formula  symmetry  case  functional  remark  result  observed
ordered PtS1.5Se0.5  -  phosphorus-on-sulfur substitution (PS) (site 3 of 3) in a sheet, 1-in-18 replacement  r2SCAN+D3(BJ)  doubtful  work function Φ 5.98 eV  -
Ti6Sn2O  P-3m1  (0001) face, slab thickness = 18.9 Å  DFT-LDA  -  DOS near E_F (about ±0.2 eV) 1.195 states/eV per atom  -
Sc4Ru3Pd  P4/mmm  -  HISS  -  DOS near E_F (about ±0.4 eV) 0.386 states/eV per atom  -
indium gallium zinc oxide (InGaZnO4)  R3m  (11-20) face, slab thickness = 8.3 Å  DFT (PBEsol)  -  theoretical smallest valence-to-conduction band gap at the same k-point 1.510 eV  bulk InGaZnO4 (R-3m): band gap 3.27 eV (powder, optical gap)